Simulation summary

Task: estimate the r2SCAN+rVV10 result for the (10-10) surface of Pt2Si (P-62m) (16.9 Å film).
Answer: calculated band gap E_g 0.00 eV

Q: What does LDA give for PdCoGeSi (P4mm, no. 99)?
A: The calculated band gap E_g is 0.00 eV.

Q: What does revPBE give for a (100)-oriented film of GeTe (about 12 Å thick, with Cd for the outermost Ge)?
A: The calculated band gap E_g is 0.00 eV.

Q: What does r2SCAN0 give for GeSc2Se4 (I-4m2)?
A: The calculated band gap E_g is 2.21 eV.

Task: estimate the LDA result for GaAl3InSb5 (Pm, no. 6).
Answer: calculated band gap E_g 0.36 eV

Experiment gives bulk Pb (phase not stated) a band gap of 0 eV (a metal, no gap).
Q: What does LDA (VWN) give for the (0001) surface of hcp Pb (P63/mmc) (8.8 Å film)?
A: The calculated band gap E_g is 0.00 eV.

In experiments on PtSe2 (1T monolayer, P-3m1), the band gap is 1.79 eV (monolayer, film, scanning tunneling spectroscopy).
Q: What does rVV10 give for a two-dimensional crystal of 1T-PtSe2 (P-3m1, no. 164) (1 layer)?
A: The calculated band gap E_g is 1.23 eV.

Q: What does PBEsol give for Sn2Cd3ZnO8 (Pm, no. 6)?
A: The calculated band gap E_g is 0.54 eV.

Task: estimate the PBEsol result for the (100) surface of Pt3Pd2 (C2/m) (12.0 Å film).
Answer: calculated band gap E_g 0.00 eV

As measured, GaLiO2 (Pna21) has a band gap of 5.6 eV (powder, optical band gap).
Q: What does PBEsol give for α-GaLiO2?
A: The calculated band gap E_g is 4.43 eV.

Task: estimate the HSE06 result for Bi8Te3Se3 (C2/m, no. 12).
Answer: calculated band gap E_g 0.00 eV

Task: estimate the HSE06 result for a (11-20) slab of Al2NP (R3m, no. 160) (5.2 Å film).
Answer: calculated band gap E_g 1.62 eV

Q: What does HSE06 give for WMoTa2O11 (R3m, no. 160)?
A: The calculated band gap E_g is 4.10 eV.

Task: estimate the HSE06 result for a (11-20) slab of ZrMgN2 (R-3m, no. 166) (4.8 Å film).
Answer: calculated band gap E_g 0.78 eV

Measurements on bulk ZrO2 (monoclinic, P21/c) find a band gap of 5.83 eV (direct).
Task: estimate the HSE06@PBE result for a (010) slab of baddeleyite (ZrO2) (5.2 Å film).
Answer: calculated band gap E_g 3.65 eV

In the lab, ZnAl2S4 (Fd-3m) shows a band gap of 3.42 eV (spinel).
Task: estimate the HSE06 result for ZnAl2S4 (Fd-3m).
Answer: calculated band gap E_g 3.43 eV

Task: estimate the r2SCAN+rVV10 result for Sn2Si3Ge11 (Pm, no. 6) (remark: doubtful: so small a gap may close between the k-points).
Answer: calculated band gap E_g 0.04 eV

Task: estimate the PBEsol result for a (11-20) slab of Al2GaInSb4 (R3m, no. 160) (8.8 Å film).
Answer: calculated band gap E_g 0.66 eV

Measurements on bulk SiC (β, sphalerite, F-43m) find a band gap of 2.3 eV (298 K).
Task: estimate the HSE06 result for a (110) slab of 3C-SiC (12.4 Å film, hydrogen-capped).
Answer: calculated band gap E_g 2.75 eV

When Ga0.5In0.5Sb (alloy, F-43m) is measured, the band gap is 0.34 eV.
Task: estimate the HSE06+D3(BJ) result for GaInSb2 (P3m1, no. 156).
Answer: calculated band gap E_g 0.00 eV

Task: estimate the r2SCAN+rVV10+SOC result for a two-dimensional crystal of SnPbSe2Te (R3m, no. 160) (1 layer).
Answer: calculated band gap E_g 0.00 eV

Q: What does PBE give for a two-dimensional crystal of Ta2SiS2 (R-3m, no. 166) (1 layer)?
A: The calculated band gap E_g is 0.00 eV.

Task: estimate the HSE06 result for Al3Ga2As5 (Cm, no. 8).
Answer: calculated band gap E_g 1.91 eV

In experiments on bulk ScLaO3 (Pnma), the band gap is 6.0 eV (onset of optical conductivity).
Q: What does PBE give for a (001) slab of perovskite ScLaO3 (5.6 Å film)?
A: The calculated band gap E_g is 3.47 eV.

When bulk CsCl (Pm-3m) is measured, the band gap is 8.0 eV.
Task: estimate the PBEsol result for a (110) slab of rock-salt CsCl (9.7 Å film).
Answer: calculated band gap E_g 4.36 eV

Experimentally, bulk In2O3 (corundum (α), R-3c) has an optical gap of 3.7 eV.
Task: estimate the RPBE result for a (0001) slab of rhombohedral In2O3 (7.4 Å film).
Answer: calculated band gap E_g 1.63 eV

In the lab, bulk SiO2 (P42/mnm) shows an optical gap of 8.75 eV (single crystal, 290 K, optical absorption threshold).
Task: estimate the r2SCAN+D4 result for the (001) surface of stishovite (SiO2) (P42/mnm) (8.1 Å film).
Answer: calculated band gap E_g 3.14 eV

In experiments on BN (P-6m2), the optical gap is 6.15 eV (nanostructure, 1 layer, 4 K, deep-UV reflectance contrast).
Q: What does PBE give for a two-dimensional crystal of BN (P-6m2, no. 187) (1 layer)?
A: The calculated band gap E_g is 4.66 eV.

Q: What does PBEsol give for the (0001) surface of SiSn (P-6m2) (7.0 Å film, hydrogen-capped)?
A: The calculated band gap E_g is 0.46 eV.

Q: What does PBE0@PBE give for a (110)-oriented film of InAs (about 13 Å thick, with Sb for the outermost As)?
A: The calculated band gap E_g is 1.28 eV.

Task: estimate the PBE result for a (11-20)-oriented film of Al4C2Si (about 7 Å thick (on the ordered crystal's own axes)).
Answer: calculated band gap E_g 0.30 eV

As measured, BiSbSe2Te (phase not stated) has a band gap of 0.3 eV (single crystal, approximate, bulk gap of topological insulator).
Task: estimate the LDA result for BiSbSe2Te (R3m).
Answer: calculated band gap E_g 0.40 eV